When GaAl2As2P (space group Cm) is calculated with HSE, the calculated smallest direct gap is 2.274 eV.

When lanthanum indate (space group P63/mmc) (-1.2% biaxial strain in the (0001) plane) is calculated with M06, the calculated smallest direct gap is 4.291 eV.

We ran r²SCAN on Mg3Zn3S2Te3Se (space group Cm) (-2% uniaxial strain along [010]) and found that its calculated smallest direct gap is 1.921 eV.

When Sr2As2O2S3 (space group C2/m) is calculated with DD-r2SCANH+SOC, the calculated smallest direct gap is 2.078 eV.

When ordered Cs0.25K0.25Rb0.5MgSb (space group I4mm) is calculated with AM05, the calculated smallest direct gap is 1.151 eV.

We ran HSE on Cu3SbS4 (space group P-43m) (remark: doubtful) and found that its calculated smallest direct gap is 0.632 eV. Experimentally, Cu3SbS4 (famatinite, I-42m) has a band gap of 0.74 eV (298 K).

When ordered BiSeI0.5Br0.5 (space group Pm) is calculated with r2SCAN+D3(BJ), the calculated smallest direct gap is 1.801 eV.

When CdHgZn2Te4 (space group R3m) is calculated with B1WC, the calculated smallest direct gap is 1.014 eV.

When RuIn3 (space group P42/mnm) (+0.8% uniaxial strain along [110]) is calculated with vdW-DF, the calculated smallest direct gap is 0.526 eV.

We ran HSE on NaCuHgSnSSe3 (space group P1) and found that its calculated smallest direct gap is 0.884 eV.

When CdHOBr (space group P63mc) is calculated with r²SCAN, the calculated smallest direct gap is 2.167 eV.

We ran GGA-PBEsol on La3O4Br (space group P4/mmm) (on the lattice of Ac3O4Br) and found that its calculated smallest direct gap is 3.138 eV.

When BeCd2SSe2 (space group P3m1) is calculated with M11, the calculated smallest direct gap is 6.041 eV.

We ran HSE on tetragonal lead titanate (-2.4% uniaxial strain along [100]) and found that its calculated smallest direct gap is 3.803 eV.

When cubic perovskite strontium metasilicate (+1.5% uniaxial strain along [110]) is calculated with HSE, the calculated smallest direct gap is 5.125 eV.

When lanthanum fluoride selenide (space group P-6m2) is calculated with HSE, the calculated smallest direct gap is 2.197 eV. Experimentally, LaSeF (P4/nmm) has a band gap of 2.3 eV (powder, diffuse reflectance).

We ran B3LYP on Hg3Te2I2 (space group I213) and found that its calculated smallest direct gap is 2.848 eV. As measured, Hg3Te2I2 (C2/c) has a band gap of 1.93 eV.

When K4AuHCl2 (space group P2/m) is calculated with r2SCAN0, the calculated smallest direct gap is 4.447 eV.

When magnesium telluride (space group F-43m) (+2% uniaxial strain along [001]) is calculated with GW (G0W0@r2SCAN), the calculated smallest direct gap is 3.962 eV. In experiments on unstrained MgTe (zincblende, F-43m), the band gap is 3.4 eV (direct, low temperature).

We ran HSE on Ga4GeP2Se (space group I-42m) and found that its calculated smallest direct gap is 1.757 eV and its hole mass (harmonic mean over directions) is 0.206 m_e.

We ran HSE on cubic zinc sulfide and found that its calculated smallest direct gap is 3.297 eV. Measurements on ZnS (F-43m) find a band gap of 3.54 eV (β, 300 K).

We ran RS-DDH on In3AsS3 (space group Cm) (+4.5% uniaxial strain along [001], other dimensions held) and found that its calculated smallest direct gap is 1.048 eV.

When Li3YSc2S3Te3 (space group P31m) (-0.8% biaxial strain in the (10-10) plane) is calculated with HSE, the calculated smallest direct gap is 2.466 eV, the energy relative to the unstrained cell is 0.857 meV/atom and the mean in-plane stress, positive in tension is -0.701 GPa.

When As2OSe2 (space group C2/m) is calculated with HSE06+D3(BJ), the calculated smallest direct gap is 1.365 eV.